DFT results

In3BN4 (space group Pm) by DFT-r2SCAN -> mean atomic volume 13.0 A^3/atom
nickel aluminum boride NiAl2B6 (space group R-3m, rhombohedral) by DFT-PBE -> D_calc 3.919 g/cm3, average nearest-neighbor distance ⟨dNN⟩ 1.924 Å, unit-cell parameter a 5.193 Å, c-axis lattice parameter 9.659 Å, mean bond length between the Ni site and its 12 nearest neighbours 2.361 Å
strontium manganese indium oxide Sr5Mn2InO10 (space group I4/mmm, tetragonal) by PBE+U -> calculated gap between occupied and unoccupied bands at the sampled k-points (may overestimate the band gap, reported as 0 below 0.1 eV) 0.00 eV
Mo1 Se2 Sn1 Te2, sheet by DFT-PBE -> ΔEf -0.15 eV per atom
MnP-type FeAs by DFT-PBE -> mean atomic volume 13.5 A^3/atom [experiment: volume 13.81 Å³/atom (diffraction)]
zirconium chloride ZrCl4 (space group P2/c, monoclinic), strained +1.2% in shear between [001] and [010] by DFT (LDA) (remark: doubtful) -> hole eff. mass (directional harmonic avg.) 1.415 m₀
indium aluminum arsenide In3AlAs4 (space group R3m, rhombohedral), (0001) in-plane biaxial strain of -1.5% by CHGNet 0.3.0+D3(BJ) (machine-learned potential) -> energy difference ΔE with respect to the unstrained lattice 1.063 meV atom⁻¹, ⟨σ∥⟩ (tension positive) -0.442 GPa
Mo4SSe7 (space group P3m1) by GFN1-xTB (tight binding) (remark: doubtful: it relaxed to a cell whose proportions differ from the given one's by over 8%) -> conduction-band effective mass 0.89 m₀
manganese nickel nitride MnNi3N (space group P4/mmm, tetragonal) by DFT (LDA) -> calculated bandgap 0.00 eV
Ca3Ti2SnO9 (space group Cm) by DFT-PBE -> mean atomic volume 13.3 A^3/atom
S1 Se3 W1 Zr1 (space group P3m1, trigonal) by GFN1-xTB (tight binding) (remark: doubtful: it relaxed to a cell whose proportions differ from the given one's by over 8%) -> elastic constant C33 73.02 GPa, elastic constant C44 6.98 GPa
ScNbC2 (space group P4/mmm) by DFT (LDA) -> density of electronic states g(E) within roughly 0.2 eV on either side of the Fermi level 0.174 states/eV per atom, ⟨vF⟩ 4.651 10⁵ m/s
cesium rubidium silver iodide CsRbAg4I6 (space group Amm2, orthorhombic), -1.2% [010] uniaxial strain by DFT-PBEsol -> unit-cell parameter a 5.817 Å, b-axis length 11.07 Å, c-axis lattice parameter 14.07 Å, D_calc 5.174 g/cm3, average nearest-neighbor distance ⟨dNN⟩ 2.969 Å, minimum distance from I to its nearest neighbors 2.773 Å
strontium zinc hafnium oxide SrZnHf2O6 (space group P4/mmm, tetragonal) by DFT (LDA) -> ΔEf -3.02 eV per atom
magnesium zinc fluoride Mg3ZnF8 (space group Imm2, orthorhombic) by DFT-PBEsol -> ΔEf -3.25 eV per atom
cobalt nickel silicide CoNiSi4 (space group R-3m, rhombohedral), -0.5% [1-100] uniaxial strain by GFN1-xTB (tight binding) -> energy difference ΔE with respect to the unstrained lattice 0.103 meV atom⁻¹, stress along the uniaxial loading direction (positive for tension) -0.495 GPa
Mg5 Pb1 Se1 Te5 (space group P3m1, trigonal) by DFT-PBE -> ΔEf -0.81 eV per atom
Ge1 Hf1 O4 (space group Cmmm, orthorhombic) by SevenNet-0 (machine-learned potential) -> mean atomic volume 11.2 A^3/atom [experiment: Ge1 Hf1 O4 (I41/a): volume 10.34 Å³/atom (diffraction)]
scandium telluride Sc2Te3, sheet, uniaxial Δa/a0 = +2%, with a the shortest lattice vector by DFT (LDA) -> IP 5.40 eV
VSnPtSe6 (space group P3m1), +1.5% uniaxial strain along [11-20] by rev-vdW-DF2 -> mean atomic volume 22.6 A^3/atom
ruthenium germanide RuGe (space group P6_3/mmc, hexagonal), initial structure: wurtzite by DFT-PBE -> D_calc 7.654 g/cm3, average nearest-neighbor distance ⟨dNN⟩ 2.431 Å, unit-cell parameter a 4.210 Å, c-axis lattice parameter 4.910 Å, minimum distance from Ru to any other atom 2.431 Å
Ca2 Ga1 O6 Sb1 (space group P4/mmm, tetragonal) by MACE-MPA-0 (machine-learned potential) -> mean atomic volume 12.4 A^3/atom
titanium vanadium oxide TiVO4, sheet by DFT-PBE (remark: doubtful) -> maximum atom-resolved spin moment 0.947 Bohr magnetons
molybdenum tungsten sulfide Mo3WS8 (space group Imm2, orthorhombic), +1.5% [100] uniaxial strain by GFN1-xTB (tight binding) (remark: doubtful: it relaxed to a cell whose proportions differ from the given one's by over 8%) -> mean atomic volume 17.7 A^3/atom
lonsdaleite (C) (space group P63/mmc), -1% biaxial strain in the (0001) plane by rSCAN -> conduction-band effective mass 0.37 m₀ [experiment: unstrained C (diamond, Fd-3m): electron mass 0.386 m_e (single crystal, conductivity, time-resolved cyclotron resonance)]
tantalum germanide TaGe (space group I4_1md, tetragonal) by PET-MAD-S 1.6 (machine-learned potential) -> mean atomic volume 17.7 A^3/atom
HfMoCo4 intermetallic (space group F-43m, cubic), cell parameters taken from TiMoCo4 by DFT-PBEsol -> density of electronic states g(E) within roughly 0.2 eV on either side of the Fermi level 1.466 states/eV per atom
Cu1 N4 Sc2 Si1 (space group P-6m2, hexagonal) by PET-OMat-S (machine-learned potential) -> mean atomic volume 11.8 A^3/atom
Ti2NbVSi4 (space group Pmmm) by DFT-r2SCAN -> density of electronic states g(E) within roughly 0.2 eV on either side of the Fermi level 0.534 states/eV per atom
14H-SiC (space group P3m1), +1% biaxial strain in the (10-10) plane by DFT-r2SCAN -> calculated minimum direct band gap 3.312 eV [experiment: unstrained SiC (3C, F-43m): smallest direct gap 5.8 eV (X5v-X1c critical point transition, assigned with band calculation, reflectivity)]
As3 Ga4 Sb1 (space group P-43m, cubic) by PBE0 -> calculated bandgap 1.31 eV [experiment: GaAs0.75Sb0.25 (alloy, F-43m): band gap 1.08 eV (film, 300 K, photoemission)]
gallium aluminum antimonide GaAlSb2 (space group Ima2, orthorhombic) by DFT-PBE -> D_calc 4.688 g/cm3, average nearest-neighbor distance ⟨dNN⟩ 2.693 Å, unit-cell parameter a 8.800 Å, b-axis length 8.800 Å, c-axis lattice parameter 12.45 Å